Simulation summary

Formula	Space group	Case	Functional	Remark	Result	experimental value
FeAl (iron monoaluminide)	#123	double counting: fixed, kelvin: 600	r2SCAN+DMFT at 600 K with a fixed double counting, paramagnetic	-	paramagnetic DMFT band gap 0.0 eV	FeAl (Pm-3m): band gap = 0 eV (metallic, no gap)
AgCl2	I41/amd	double counting: following, kelvin: 600	r2SCAN+DMFT at 600 K, paramagnetic	-	paramagnetic DMFT band gap 0.0 eV; DFT+DMFT mass enhancement factor 1.03	-
V5WSi2	#115	double counting: fixed, kelvin: 600	r2SCAN+DMFT at 600 K with a fixed double counting, paramagnetic	-	paramagnetic DMFT band gap 0.0 eV; DFT+DMFT mass enhancement factor 1.21; γ per formula unit (DMFT) 26.7 mJ/(mol K²); maximum persistent local moment μ_loc (one Cartesian component, paramagnetic DMFT) 0.20 μ_B; largest DMFT instantaneous local moment m_inst along the spin quantisation axis 1.82 μ_B	-
LaIr3B2	P6/mmm	double counting: fixed, kelvin: 600	r2SCAN+DMFT at 600 K with a fixed double counting, paramagnetic	-	paramagnetic DMFT band gap 0.0 eV; DFT+DMFT mass enhancement factor 1.06; maximum persistent local moment μ_loc (one Cartesian component, paramagnetic DMFT) 0.00 μ_B	LaIr3B2 (CaCu5 type (hP6), P6/mmm): band gap = 0 eV (a metal, no gap)
Mg2VO3	#71	double counting: following, kelvin: 600	r2SCAN+DMFT at 600 K, paramagnetic	-	paramagnetic DMFT band gap 3.7 eV; maximum persistent local moment μ_loc (one Cartesian component, paramagnetic DMFT) 2.91 μ_B; largest DMFT instantaneous local moment m_inst along the spin quantisation axis 2.98 μ_B	-
MoO(SO4)	#85	double counting: following, kelvin: 600	r2SCAN+DMFT at 600 K, paramagnetic	probably too wide	paramagnetic DMFT band gap 1.7 eV	-
Tc2CuIn8	#123	double counting: fixed, kelvin: 600	r2SCAN+DMFT at 600 K with a fixed double counting, paramagnetic	-	paramagnetic DMFT band gap 0.0 eV; DFT+DMFT mass enhancement factor 1.17; γ per formula unit (DMFT) 20.5 mJ/(mol K²); maximum persistent local moment μ_loc (one Cartesian component, paramagnetic DMFT) 0.29 μ_B; largest DMFT instantaneous local moment m_inst along the spin quantisation axis 1.73 μ_B	-
W5Si3-type Cr5Si3	-	double counting: fixed, kelvin: 600	r2SCAN+DMFT at 600 K with a fixed double counting, paramagnetic	-	paramagnetic DMFT band gap 0.0 eV	Cr5Si3 (I4/mcm): band gap = 0 eV (metallic, no gap)